{"formula": "diamond cubic Si", "xc": "HSE06", "theoretical least direct gap [eV]": 3.31, "measured": "smallest direct gap = 3.37 eV (0 K, at Gamma point)"}
{"formula": "Tl2In10Sn3Te19", "sg": "C2", "xc": "HSE06", "theoretical least direct gap [eV]": 1.53}
{"formula": "DySi3O", "sg": "P-3m1", "xc": "HSE06", "remark": "4f levels left out", "theoretical least direct gap [eV]": 1.68}
{"formula": "Zn9Ga4Te11", "sg": "Pm", "xc": "HSE06", "theoretical least direct gap [eV]": 0.72, "theoretical band gap with spin-orbit coupling [eV]": 0.70}
{"formula": "YBiZrO4Se", "sg": "R3m", "xc": "HSE06", "theoretical least direct gap [eV]": 3.81}
{"formula": "SrLaGaSnO6", "sg": "Pc", "xc": "HSE06", "theoretical least direct gap [eV]": 4.53, "density [g/cm³]": 6.78, "energy above competing phases [meV/atom]": 42}
{"formula": "Mg4ZnGe4Te9", "sg": "R3m", "xc": "r²SCANh", "theoretical least direct gap [eV]": 2.30, "theoretical band gap with spin-orbit coupling [eV]": 1.87, "density [g/cm³]": 4.81, "energy above competing phases [meV/atom]": 87}
{"formula": "GeTe", "sg": "Cmc21", "xc": "r²SCAN+D4", "theoretical least direct gap [eV]": 1.11}
{"formula": "SrTa2Si4O14", "sg": "Pc", "xc": "HSEsol", "theoretical least direct gap [eV]": 5.71, "density [g/cm³]": 4.45, "energy above competing phases [meV/atom]": 21}
{"formula": "Cd2SnSiAs4", "sg": "I-4", "xc": "HSE06", "theoretical least direct gap [eV]": 0.92}
{"formula": "polar orthorhombic HfO2", "sg": "Pca21", "xc": "HSE06", "theoretical least direct gap [eV]": 6.33, "theoretical band gap with spin-orbit coupling [eV]": 6.05, "measured": "HfO2 (monoclinic, P21/c): smallest direct gap = 5.61 eV (powder, 300 K, diffuse reflectance); HfO2 (phase not stated): band gap = 5.5 eV (approximate)"}
{"formula": "K8Sr4Hg4BiSb3As4", "sg": "Pm", "xc": "HSE06", "theoretical least direct gap [eV]": 0.36}
{"formula": "Li5Ni4GaTi2O12", "sg": "C2", "xc": "HSE06", "theoretical least direct gap [eV]": 4.23}
{"formula": "Ca3Ta4Nb2O12", "sg": "Cmm2", "xc": "HSE06", "theoretical least direct gap [eV]": 2.16}
{"formula": "MgO", "sg": "P63/mmc", "xc": "HSE06", "theoretical least direct gap [eV]": 6.21, "measured": "MgO (rock-salt, Fm-3m): band gap = 7.8 eV (approximate)"}
{"formula": "Ra3La(BO3)3", "sg": "R-3", "xc": "HSE06", "theoretical least direct gap [eV]": 5.68, "theoretical band gap with spin-orbit coupling [eV]": 5.62}